TaSe2, free-standing 2D crystal / r2SCAN / mean distance to the nearest neighbour: 2.599 Å / height between the outermost atoms: 3.249 Å / lattice constant a: 3.514 Å / mean distance from the Ta site to its 6 nearest neighbours: 2.599 Å
Ge2Sn9C in #156 / GFN1-xTB (tight binding) / lowest optical phonon at the zone centre (negative if imaginary): -249.8 cm⁻¹
WFe in #65, -1.2% equibiaxial strain in (001) / EAM (force field) / volume: 13.6 Å³ per atom
B2 MnPt / PBEsol (remark: not the ground state) / density of states within about 0.2 eV of the Fermi level: 0.668 states/eV per atom / mean Fermi velocity: 5.288 10⁵ m/s / spin polarisation near the Fermi level: -37.90 % / largest spin moment on one atom: 3.652 μB [experiment: MnPt (tetragonal, P4/mmm): ordered moment 4.3 μB (for Mn, 290 K)]
HfSi2C3 in #119 / PET-OMat-S (machine-learned potential) / bulk modulus: 180 GPa
rhombohedral BaTiO3, +2% equibiaxial strain in (0001) / PBE / volume: 14.0 Å³ per atom [experiment: unstrained BaTiO3 (R3m): volume 12.84 Å³/atom (diffraction)]
Ag2PbGeSe4 in #40 / HSE06@PBE / computed smallest direct gap: 1.862 eV
SnTiC2 in #166, under an applied pressure of 6 GPa / WC / density of states within about 0.2 eV of the Fermi level: 0.204 states/eV per atom / mean Fermi velocity: 5.166 10⁵ m/s
LiAlPI in #186, -1% equibiaxial strain in (0001) / PBEsol / lattice constant a: 4.208 Å / lattice constant c: 13.23 Å / density: 3.140 g/cm³ / mean distance to the nearest neighbour: 2.413 Å / shortest distance from Li to its first shell of neighbours: 2.434 Å / longest distance from Li to its first shell of neighbours: 2.434 Å
TaZr2NbO8 in P-4m2 / PBEsol / volume: 10.7 Å³ per atom
Ga5Sb4Bi in #160 / PBE / volume: 30.7 Å³ per atom
HfTi3O8 in #8, +1.2% equibiaxial strain in (010) / GFN1-xTB (tight binding) (remark: doubtful) / mean electron mass: 2.86 electron masses